First-principles data

[PBEsol] Al2Au in I4/mcm, +1.5% isotropic strain within the (110) plane: lattice constant a = 6.193 Å, lattice constant c = 5.422 Å, density = 8.020 g/cm³, mean distance to the nearest neighbour = 2.664 Å, shortest distance from Au to its first shell of neighbours = 2.698 Å, longest distance from Au to its first shell of neighbours = 2.737 Å [lab value: unstrained Al2Au (fcc, Fm-3m): density 7.71 g/cm³ (X-ray density from lattice constant)]
[PBE] Sc4In3N7 in C2/m: lattice constant a = 10.30 Å, lattice constant b = 4.598 Å, lattice constant c = 7.271 Å, density = 6.071 g/cm³, mean distance to the nearest neighbour = 2.244 Å, β of the conventional cell = 98.48 °
[PBE] wurtzite gallium monophosphide in P63mc: lattice constant a = 3.880 Å, lattice constant c = 6.394 Å, density = 4.012 g/cm³, mean distance to the nearest neighbour = 2.380 Å [lab value: GaP (P63mc): a = 3.842, c = 6.335 Å (nanostructure, synchrotron X-ray diffraction); GaP (zinc blende, F-43m): density 4.138 g/cm³]
[r2SCAN+D3(BJ)] ruthenium tetraoxide in C2/c, -1.5% isotropic strain within the (100) plane: lattice constant a = 9.181 Å, lattice constant b = 4.243 Å, lattice constant c = 8.147 Å, density = 3.850 g/cm³, mean distance to the nearest neighbour = 1.688 Å, shortest distance from Ru to its first shell of neighbours = 1.688 Å [lab value: unstrained RuO4 (monoclinic, C2/c): density 3.29 g/cm³ (298 K)]
[PBEsol] Pb2BiTaO6 in Amm2, -1% isotropic strain within the (001) plane: lattice constant a = 7.986 Å, lattice constant b = 6.267 Å, lattice constant c = 6.635 Å, density = 9.004 g/cm³, mean distance to the nearest neighbour = 2.064 Å, shortest distance from Ta to its first shell of neighbours = 1.848 Å
[PBE] ZrZnP in P-62m, uniaxially strained by +1.2% along [0001]: lattice constant a = 6.714 Å, lattice constant c = 3.747 Å, density = 6.388 g/cm³, mean distance to the nearest neighbour = 2.546 Å, shortest distance from Zn to its first shell of neighbours = 2.515 Å, longest distance from Zn to its first shell of neighbours = 2.566 Å
[PBEsol] HgCd2S2Se in P3m1, -0.8% isotropic strain within the (0001) plane: lattice constant a = 4.158 Å, lattice constant c = 10.34 Å, density = 6.095 g/cm³, mean distance to the nearest neighbour = 2.538 Å, shortest distance from S to its first shell of neighbours = 2.509 Å, longest distance from S to its first shell of neighbours = 2.552 Å
[PBE] ordered HgS0.5Se0.5 in P3m1, uniaxially strained by +1.5% along [0001]: lattice constant a = 4.315 Å, lattice constant c = 7.205 Å, density = 7.323 g/cm³, mean distance to the nearest neighbour = 2.634 Å, shortest distance from Hg to its first shell of neighbours = 2.607 Å, longest distance from Hg to its first shell of neighbours = 2.730 Å
[PBE] CuZn2InSe4 in I-42m: lattice constant a = 5.802 Å, lattice constant c = 11.63 Å, density = 5.301 g/cm³, mean distance to the nearest neighbour = 2.476 Å, shortest distance from Se to its first shell of neighbours = 2.436 Å, longest distance from Se to its first shell of neighbours = 2.637 Å
[PBEsol] CdMnCl4, sheet, -1% uniaxial strain in its plane, at right angles to a shortest lattice vector: lattice constant a = 3.727 Å, lattice constant b = 6.402 Å, mean distance to the nearest neighbour = 2.533 Å, height between the outermost atoms = 2.858 Å, shortest distance from Cd to its first shell of neighbours = 2.610 Å, longest distance from Cd to its first shell of neighbours = 2.613 Å
[PBE+U] Cd3VRhO6 in P-1: lattice constant a = 5.655 Å, lattice constant b = 7.223 Å, lattice constant c = 8.190 Å
[PBE] zinc metasilicate in Ibam, -2.25% isotropic strain within the (001) plane: lattice constant a = 9.257 Å, lattice constant b = 10.77 Å, lattice constant c = 5.630 Å, density = 3.350 g/cm³, mean distance to the nearest neighbour = 1.694 Å, shortest distance from O to its first shell of neighbours = 1.626 Å [lab value: unstrained ZnSiO3 (amorphous): density 3.86 g/cm³ (glass)]
[r2SCAN] copper monoxide in P42/mmc: lattice constant a = 2.899 Å, lattice constant c = 5.135 Å, density = 6.123 g/cm³, mean distance to the nearest neighbour = 1.936 Å, shortest distance from O to its first shell of neighbours = 1.936 Å, longest distance from O to its first shell of neighbours = 1.936 Å [lab value: CuO (monoclinic, C2/c): density 6.45 g/cm³ (293 K)]
[PBEsol] ordered AlP0.5As0.5 in R3m, uniaxially strained by +3% along [0001]: lattice constant a = 3.918 Å, lattice constant c = 19.89 Å, density = 3.012 g/cm³, mean distance to the nearest neighbour = 2.413 Å, shortest distance from As to its first shell of neighbours = 2.441 Å, longest distance from As to its first shell of neighbours = 2.498 Å
[PBEsol] WRuO4 in P-421m: lattice constant a = 4.763 Å, lattice constant c = 5.681 Å, density = 8.990 g/cm³, mean distance to the nearest neighbour = 1.938 Å
[PBE] Sc5InN6 in Cmmm: lattice constant a = 4.551 Å, lattice constant b = 13.67 Å, lattice constant c = 4.551 Å, density = 4.968 g/cm³, mean distance to the nearest neighbour = 2.244 Å, shortest distance from In to its first shell of neighbours = 2.275 Å
[PBEsol] TaAl in P4/mmm, uniaxially strained by +2% along [001]: lattice constant a = 2.789 Å, lattice constant c = 4.254 Å, density = 10.43 g/cm³, mean distance to the nearest neighbour = 2.789 Å, shortest distance from Ta to its first shell of neighbours = 2.789 Å, longest distance from Ta to its first shell of neighbours = 2.901 Å
[rev-vdW-DF2] BiFeO3 in P4mm, +2% biaxial strain in the (001) plane: lattice constant a = 3.789 Å, lattice constant c = 4.617 Å, density = 7.838 g/cm³, mean distance to the nearest neighbour = 2.002 Å, shortest distance from Fe to its first shell of neighbours = 1.847 Å, longest distance from Fe to its first shell of neighbours = 1.988 Å [lab value: unstrained BiFeO3 (R3c): density 8.31 g/cm³ (polycrystal, pycnometer)]
[PBEsol] SnSi5C6 in R3: lattice constant a = 5.466 Å, lattice constant c = 15.53 Å, density = 4.106 g/cm³, mean distance to the nearest neighbour = 1.905 Å, shortest distance from Sn to its first shell of neighbours = 2.109 Å, longest distance from Sn to its first shell of neighbours = 2.116 Å
[r2SCAN] LuAu3Al7 in R-3c, -0.5% uniaxial strain along [11-20]: lattice constant a = 8.015 Å, lattice constant c = 20.91 Å, density = 8.203 g/cm³, mean distance to the nearest neighbour = 2.626 Å, shortest distance from Lu to its first shell of neighbours = 3.205 Å, longest distance from Lu to its first shell of neighbours = 3.348 Å [lab value: unstrained LuAu3Al7 (R-3c): a = 7.991 Å (single crystal, 295 K, single-crystal X-ray diffraction)]
[PBE] ordered Zr0.5Ti0.5N in R-3m: lattice constant a = 3.140 Å, lattice constant c = 15.30 Å, density = 6.372 g/cm³, mean distance to the nearest neighbour = 2.194 Å, shortest distance from N to its first shell of neighbours = 2.170 Å, longest distance from N to its first shell of neighbours = 2.264 Å
[r2SCAN+D3(BJ)] Ge2SiC in P-6m2: lattice constant a = 3.655 Å, lattice constant c = 7.572 Å, density = 3.513 g/cm³, mean distance to the nearest neighbour = 2.110 Å, shortest distance from Ge to its first shell of neighbours = 2.110 Å, longest distance from Ge to its first shell of neighbours = 2.110 Å
[PBEsol] HfTiV2O8 in P2, external pressure of 1.5 GPa: lattice constant a = 5.369 Å, lattice constant b = 5.381 Å, lattice constant c = 5.470 Å, density = 5.493 g/cm³, mean distance to the nearest neighbour = 1.913 Å, shortest distance from V to its first shell of neighbours = 1.879 Å
[PBEsol] Li8VO6 in R-3, +0.75% isotropic strain within the (0001) plane: lattice constant a = 5.352 Å, lattice constant c = 14.72 Å, density = 2.761 g/cm³, mean distance to the nearest neighbour = 1.917 Å, shortest distance from Li to its first shell of neighbours = 1.881 Å, longest distance from Li to its first shell of neighbours = 2.465 Å
[PBEsol] TaW2Mo in F-43m: lattice constant a = 6.348 Å, density = 16.74 g/cm³, mean distance to the nearest neighbour = 2.749 Å
[PBEsol] NbVNi6 in C2/m, uniaxially strained by +1% along [001]: lattice constant a = 8.071 Å, lattice constant b = 3.518 Å, lattice constant c = 7.136 Å, density = 9.057 g/cm³, mean distance to the nearest neighbour = 2.478 Å, shortest distance from Nb to its first shell of neighbours = 2.540 Å
[PBEsol] Zr3N2O3 in Cmcm, uniaxially strained by +1% along [001]: lattice constant a = 4.017 Å, lattice constant b = 10.58 Å, lattice constant c = 10.68 Å, density = 5.118 g/cm³, mean distance to the nearest neighbour = 2.095 Å, shortest distance from Zr to its first shell of neighbours = 2.075 Å
[PBE] HfZrO4 in P-4m2, +3% biaxial strain in the (001) plane: lattice constant a = 3.714 Å, lattice constant c = 5.201 Å, density = 7.726 g/cm³, mean distance to the nearest neighbour = 2.101 Å, shortest distance from Hf to its first shell of neighbours = 2.096 Å, longest distance from Hf to its first shell of neighbours = 2.096 Å
[PBE] ordered InP0.2As0.8 in R3m: lattice constant a = 4.345 Å, lattice constant c = 53.19 Å, density = 5.184 g/cm³, mean distance to the nearest neighbour = 2.648 Å
[PBEsol] ordered Cd0.25Zn0.75Te in P3m1: lattice constant a = 4.348 Å, lattice constant c = 14.39 Å, density = 5.771 g/cm³, mean distance to the nearest neighbour = 2.651 Å, shortest distance from Zn to its first shell of neighbours = 2.626 Å, longest distance from Zn to its first shell of neighbours = 2.653 Å
[PBEsol] Ga4P2SbAs in Cm, -1.2% isotropic strain within the (001) plane: lattice constant a = 14.67 Å, lattice constant b = 3.944 Å, lattice constant c = 6.930 Å, density = 4.998 g/cm³, mean distance to the nearest neighbour = 2.397 Å, shortest distance from P to its first shell of neighbours = 2.340 Å
[PBE] Cs2Pb2Cl3Br3 in P-4m2, +2% isotropic strain within the (001) plane: lattice constant a = 5.995 Å, lattice constant c = 11.66 Å, density = 4.065 g/cm³, mean distance to the nearest neighbour = 3.179 Å, shortest distance from Cl to its first shell of neighbours = 2.826 Å, longest distance from Cl to its first shell of neighbours = 2.998 Å